Calculated properties

B2Al2P3As in P3m1, no. 156 | LDA | ΔEf: -0.18 eV per atom
Ba2Zn4AlGaCd2 in Amm2, no. 38 | PET-MAD-S 1.6 (machine-learned potential) | ΔEf: -0.28 eV per atom
PtCd2 in Fm-3m | PBEsol | ΔEf: -0.16 eV per atom
SnCdS2 in C2 | RPA@r2SCAN (remark: doubtful: it includes the strain energy of another functional's geometry) | ΔEf: -0.60 eV per atom
BaNiZn in P6_3/mmc, no. 194 | N12 | ΔEf: -0.01 eV per atom
IrPtGe in F-43m, no. 216 | HSE06 | ΔEf: -0.41 eV per atom
Co3NiCu8 in P-3m1, no. 164 | LDA (remark: doubtful: it includes the strain energy of another functional's geometry) | ΔEf: 0.11 eV per atom
La2Y2Sn2O in I4/mmm | SevenNet-l3i5 (machine-learned potential) | ΔEf: -1.44 eV per atom
Mg3GeO in Imma | MACE-MPA-0 (machine-learned potential) (remark: doubtful) | ΔEf: -1.12 eV per atom
Cu3Al in I4/mmm, no. 139 | AM05 (remark: doubtful: it includes the strain energy of another functional's geometry) | ΔEf: -0.19 eV per atom [experimental value: Cu3Al (phase not stated): formation enthalpy -16.8 kcal/mol (298 K)]
SrTlGaP2 in C2/m, no. 12 | LDA (remark: doubtful: it includes the strain energy of another functional's geometry) | ΔEf: -0.54 eV per atom
TeBiBr in P3m1, no. 156 | r2SCAN+D4 | ΔEf: -0.65 eV per atom [experimental value: formation enthalpy -127.2 kJ/mol (298 K, from decomposition vapour pressure data)]
potassium telluride in P4/nmm, no. 129 | PBEsol | ΔEf: -0.95 eV per atom
CoNi2InSb in P3m1, no. 156 | PBEsol | ΔEf: -0.05 eV per atom
LaIrNi in Imma, no. 74 | HSE06 | ΔEf: -0.56 eV per atom
V4CoAg in P4/mmm, no. 123 | r²SCAN | ΔEf: 0.12 eV per atom
LiZnCl3 in Cmc21 | r2SCAN+D3(BJ) | ΔEf: -1.70 eV per atom
Hf3Mg2 in R-3m, no. 166 | r²SCAN | ΔEf: 0.20 eV per atom
RuIr3 in Cmmm, no. 65 | vdW-DF3-opt2 | ΔEf: -0.02 eV per atom
TiTaNb2 in Pmmm, no. 47 | PBEsol | ΔEf: 0.03 eV per atom
TiRuAl4 in Cmmm, no. 65 | SevenNet-l3i5 (machine-learned potential) | ΔEf: -0.37 eV per atom
La2ScAlO6 in R-3, no. 148 | r²SCAN | ΔEf: -3.71 eV per atom
CsIrSe2 in P63/mmc | HSE06 | ΔEf: -0.75 eV per atom
calcium orthostannate in Pbam, no. 55 | r²SCAN | ΔEf: -2.73 eV per atom